DFT results

According to r2SCAN+U, with Nd³⁺ and U = 5 eV, hexagonal Ga3Nd3Ge2O10S3 (P-62c, #190) (geometry: r2SCAN) has a calculated VBM–CBM gap of 3.73 eV.
Experiment gives CaSnO3 (Pnma) an optical gap of 4.44 eV (perovskite). According to DFT-PBEsol, orthorhombic calcium tin oxide (CaSnO3) (Pnma, #62) has a calculated VBM–CBM gap of 2.59 eV.
When Zn2GeO4 (R-3) is measured, the band gap is 4.6 eV (willemite). At the r2SCAN+rVV10 level, rhombohedral zinc orthogermanate (Zn2GeO4) (R-3, #148) shows a calculated VBM–CBM gap of 2.69 eV.
Measurements on CuWO4 (P-1) find a band gap of 2.25 eV. At the B3LYP level, triclinic CuWO4 (P-1) (on the r2SCAN structure) shows a calculated VBM–CBM gap of 3.52 eV.
As measured, Sb2Te2Se (R-3m) has a band gap of 0.34 eV (296 K, optical transmission). According to r2SCAN, corrected for spin-orbit coupling, tetradymite-type Sb2Te2Se (R-3m, #166) has a calculated VBM–CBM gap of 0.13 eV.
At the DFT (LDA) level, hexagonal YAlO3 (P63/mmc) shows a calculated VBM–CBM gap of 3.79 eV.
Experimentally, EuKSiS4 (P21) has a band gap of 1.72 eV. At the revPBE+D3 level, monoclinic EuKSiS4 (P21, #4) shows a calculated VBM–CBM gap of 0.00 eV.
As measured, SbI3 (R-3) has a band gap of 2.3 eV. According to G₀W₀@r2SCAN, plus r2SCAN's shift by spin-orbit coupling, rhombohedral antimony(III) iodide (based on the r²SCAN-rVV10 crystal structure) has a calculated VBM–CBM gap of 2.57 eV.
In experiments on HgGa2S4 (I-4), the band gap is 2.84 eV (300 K, same data interpreted as direct gap, unpolarized, optical measurements). According to B3LYP, defect chalcopyrite mercury gallium sulfide (I-4, #82) (geometry: r2SCAN) has a calculated VBM–CBM gap of 2.92 eV.
Experimentally, Ga2O3 (C2/m) has a band gap of 4.9 eV (monoclinic). According to G₀W₀@HSE06, β-Ga2O3 (C2/m) (on the r2SCAN structure) has a calculated VBM–CBM gap of 5.41 eV.
At the HSE06, corrected for spin-orbit coupling level, hexagonal Cs2W3O12Te (P63, #173) shows a calculated VBM–CBM gap of 3.91 eV.
Experiment gives AgGaSe2 (I-42d) a band gap of 1.83 eV. At the CAM-B3LYP level, chalcopyrite silver gallium diselenide (geometry: r2SCAN) shows a calculated VBM–CBM gap of 3.82 eV.
As measured, NbBr5 (phase not stated) has a band gap of 2.0 eV. According to r2SCAN0, triclinic niobium(V) bromide (NbBr5) (P-1, #2) (based on the r²SCAN-rVV10 crystal structure) has a calculated VBM–CBM gap of 3.30 eV.
Experimentally, NiCr2O4 (Fd-3m) has an optical gap of 1.8 eV (spinel, ceramic, 298 K, UV-Vis absorption). According to vdW-DF2, NiCr2O4 (Fd-3m) has a calculated VBM–CBM gap of 0.00 eV.
As measured, Sr2CdGe2OS6 (P-421m) has a band gap of 3.13 eV (powder, 295 K, diffuse reflectance). According to vdW-DF-cx, Sr2CdGe2OS6 (P-421m) has a calculated VBM–CBM gap of 2.34 eV.
In experiments on TlAsS2 (P21/c), the band gap is 1.8 eV (lorandite). According to r2SCAN+rVV10, corrected for spin-orbit coupling, TlAsS2 (P21/c) has a calculated VBM–CBM gap of 1.66 eV.